| formula | symmetry | system | measured | method | remark | formation energy per atom [eV/atom] |
|---|---|---|---|---|---|---|
| BaSO4 | F-43m | - | BaSO4 (Pnma): formation enthalpy -1473.2 kJ/mol (298 K) | GGA-PBE | - | -2.05 |
| cubic perovskite CaHfO3 | No. 221 | - | CaHfO3 (Pnma): formation enthalpy -425.1 kcal/mol, or -3.687 eV/atom (298 K) | PW91 | doubtful: it includes the strain energy of another functional's geometry | -3.23 |
| Cd2MnO4 | No. 69 | - | - | GGA-PBEsol | - | -1.24 |
| cubic Na2S | - | - | formation enthalpy -365 kJ/mol (298 K, thermochemical tables) | PBE+D4 | - | -1.11 |
| Ba2YTaO6 | P4/mmm | - | - | DFT-LDA | doubtful: it includes the strain energy of another functional's geometry | -3.54 |
| Sc5AlN6 | No. 12 | - | - | GGA-PBEsol | - | -1.93 |
| ordered Al0.5Sc0.25In0.25N | No. 10 | - | - | GGA-PBEsol | - | -1.08 |
| ordered GeS0.4Se0.6 | No. 71 | - | - | GGA-PBEsol | - | -0.26 |
| LiPbBi | No. 216 | - | - | GGA-PBEsol | - | -0.12 |
| HgMg3S3Se | P3m1 | - | - | PET-OMat-S+D3(BJ) (machine-learned potential) | - | -1.10 |
| Y2InN3 | P-3m1 | - | - | GGA-PBEsol | - | -1.18 |
| Mn3Co2Ni | No. 123 | - | - | GGA-PBE | - | -0.03 |
| Ge2Ga2S5 | No. 164 | - | - | MACE-MPA-0 (machine-learned potential) | doubtful: it includes the strain energy of another functional's geometry | -0.37 |
| GaSbP2 | No. 115 | - | - | PET-OMAD-S (machine-learned potential) | - | 0.15 |
| ZrC | P63mc | started as P63mc (form 2) | ZrC (Fm-3m): formation enthalpy -47.8 kcal/mol | GGA-PBEsol | - | -0.29 |
| ordered MoS0.25Se0.25Te1.5 | No. 156 | - | - | DFT-LDA | doubtful: it includes the strain energy of another functional's geometry | -0.36 |
| ordered Al0.375Ga0.625N | No. 25 | - | - | DFT-LDA | doubtful: it includes the strain energy of another functional's geometry | -0.58 |
| TaWMo2Se8 | No. 187 | - | - | r²SCAN | doubtful: it includes the strain energy of another functional's geometry | -0.73 |
| Sr3ZnNb2O9 | No. 164 | - | - | DFT-LDA | doubtful: it includes the strain energy of another functional's geometry | -3.21 |
| Hg6S3Se2Te | No. 8 | - | - | r²SCAN | doubtful: it includes the strain energy of another functional's geometry | -0.19 |
| Al3Sb2Bi | I-4m2 | - | - | GGA-PBE | - | -0.08 |
| ScSn2 | I41/amd | - | - | PET-OMat-S (machine-learned potential) | - | -0.48 |
| HgSiBi2 | No. 156 | - | - | GGA-PBEsol | - | 0.36 |
| Eu2HgAl | Fm-3m | - | - | PET-OMat-S (machine-learned potential) | - | -0.39 |
| SnGe3Te4 | Cm | - | - | TPSS | doubtful: it includes the strain energy of another functional's geometry | -0.14 |
| WVC2 | Pmm2 | - | - | DFT-LDA | - | -0.16 |
| TaTiGeSi3 | No. 5 | - | - | PET-MAD-S 1.6 (machine-learned potential) | - | -0.45 |
| Ta2NbN3 | No. 189 | - | - | RPBE | doubtful: it includes the strain energy of another functional's geometry | -0.99 |
| ordered Hf0.75Ti0.25O2 | No. 215 | - | - | MACE-MPA-0 (machine-learned potential) | - | -3.56 |
| HfWSi4 | No. 12 | - | - | WC | doubtful: it includes the strain energy of another functional's geometry | -0.40 |
| ordered Ba0.5Sr0.5TiO3 | No. 225 | - | - | TPSS | doubtful: it includes the strain energy of another functional's geometry | -3.15 |
| HfNbN2 | No. 187 | - | - | SevenNet-l3i5 (machine-learned potential) | - | -1.45 |